crystal  space group  system  functional  remark  result  measured
trigonal SnPtS<sub>4</sub>  P3m1, #156  -  PBE+D3(BJ)  -  low-frequency dielectric constant 15  -
rhombohedral Cs<sub>2</sub>Zn<sub>3</sub>ZrF<sub>12</sub>  R-3m, #166  (0001)-plane biaxial strain: +3.6%  r²SCAN  doubtful  cell length c 18.80 Å; largest Zn–ligand distance in the first coordination shell 2.113 Å; ε<sub>zz</sub> (z normal to the (0001) plane) -2.796 %  -
cubic KNbO<sub>3</sub>  -  -1.2% uniaxial deformation along [111]  GW (G0W0 from PBE)  -  computed band gap E<sub>g</sub> 2.3 eV  -
ZrNI  R-3m  -0.5% biaxial strain in the (0001) plane  PBE+D3(BJ)  -  ε<sub>zz</sub> (z normal to the (0001) plane) 0.254 %  -
zinc-blende GaSb  F-43m, #216  (001)-plane biaxial strain: +1%  DFT-LDA  -  total energy per atom referenced to zero strain 1.427 meV per atom; mean in-plane stress σ<sub>∥</sub> (positive = tensile) 0.809 GPa  -
rhombohedral Ni<sub>2</sub>H  R-3m, #166  without spin polarization  DFT-LDA  -  energy with respect to the ferromagnetically initialized state 0.48 meV per Ni atom  -
rhombohedral Al<sub>2</sub>O<sub>3</sub>  R-3, #148  -  AM05  -  volume per atom 9 A^3/atom  Al2O3 (R-3c): volume = 8.47 Å³/atom (diffraction)
W4Cr2CN  P-3m1  -  optB88-vdW  doubtful: it includes the strain energy of another functional's geometry  ΔE<sub>f</sub> 0.2 eV per atom  -
orthorhombic Ba<sub>2</sub>ZrTiO<sub>6</sub>  Pmm2, #25  -1.6% uniaxial deformation along [100]  GGA-PBEsol  -  effective mass of electrons 0.67 m0  -
tetragonal CoNi<sub>2</sub>Sn<sub>6</sub>  I4/mmm, #139  -  DFT-LDA  -  volume per atom 19 A^3/atom  -
rutile SnO<sub>2</sub>  -  +1.5% biaxial (110) strain at constant perpendicular cell length  GGA-PBEsol  -  directional harmonic mean hole mass ⟨1/m<sub>h</sub>*⟩⁻¹ 1.429 m0; total energy per atom referenced to zero strain 8.221 meV per atom; mean in-plane stress σ<sub>∥</sub> (positive = tensile) 7.372 GPa  -
monoclinic Sn<sub>2</sub>CdZnO<sub>4</sub>  Pm, #6  -  MACE-MPA-0 (machine-learned potential)  -  bulk modulus K 53 GPa  -